Simulation summary

When MnZrF6 in R-3 is calculated with HSE06 (remark: doubtful), the formation energy is -3.60 eV per atom. When V2Co in I4/mcm is calculated with RPA@r2SCAN, the formation energy is -0.05 eV per atom. When Cu2SiSe3 in Cc is calculated with PET-OMAD-S (machine-learned potential), the formation energy is -0.28 eV per atom. When Sr2Mg2SiGe in Pmc21 is calculated with vdW-DF3-opt1 (remark: doubtful: it includes the strain energy of another functional's geometry), the formation energy is -0.53 eV per atom. We ran r2SCAN on ScAu2O4 in I41/a and found that its formation energy is -1.37 eV per atom. We ran r2SCAN on CaAuCd3 in I4mm and found that its formation energy is -0.38 eV per atom. We ran r2SCAN on Al4As3Sb in R3m and found that its formation energy is -0.50 eV per atom. We ran PBEsol on CsHg2GaTe4 in I222 and found that its formation energy is -0.40 eV per atom. When ScP in P63/mmc (optimized from the NiAs prototype) is calculated with AM05, the formation energy is -1.38 eV per atom. In the lab, ScP (Fm-3m) shows a formation enthalpy of -343 kJ/mol, or -1.78 eV/atom (298 K, Knudsen effusion at 1767-2209 K). We ran rVV10 on SiSe2 in P-3m1 and found that its formation energy is -0.23 eV per atom. Experiment gives SiSe2 (phase not stated) a formation enthalpy of -177.6 kJ/mol (single crystal, 298.15 K, fluorine combustion calorimetry). When LaAuSe2 in Pc is calculated with optPBE-vdW, the formation energy is -1.25 eV per atom. When Pt3ZnPbSb in P1 is calculated with PBEsol, the formation energy is -0.32 eV per atom. We ran vdW-DF2 on CuSiAsS in R3m and found that its formation energy is -0.34 eV per atom. We ran r2SCAN on Ca2MgAg4Ga3 in P-4m2 and found that its formation energy is -0.29 eV per atom. When ordered InAs0.25Sb0.75 in I222 is calculated with PET-OMat-S (machine-learned potential), the formation energy is 0.00 eV per atom. We ran PET-OMat-S (machine-learned potential) on HfRuNi4 in F-43m and found that its formation energy is -0.28 eV per atom. When BaIn2B2O7 in Cmcm is calculated with r2SCAN, the formation energy is -2.41 eV per atom. When Ti4RhCu in Cmmm is calculated with r2SCAN, the formation energy is -0.39 eV per atom. When TaRuFe2 in P4/mmm is calculated with PBEsol, the formation energy is -0.10 eV per atom. When Hf2ZrTiSi4 in Pm is calculated with revTPSS (remark: doubtful: it includes the strain energy of another functional's geometry), the formation energy is -0.95 eV per atom. We ran PBEsol on Y4BiSb3 in Cmmm and found that its formation energy is -1.14 eV per atom. We ran PBEsol on Ag2CdGeS3Se in Cm and found that its formation energy is -0.32 eV per atom. We ran HSE06 on CoAl2 in Fm-3m and found that its formation energy is -0.10 eV per atom. When Sr3Ga in P4/mmm is calculated with PBEsol, the formation energy is -0.19 eV per atom.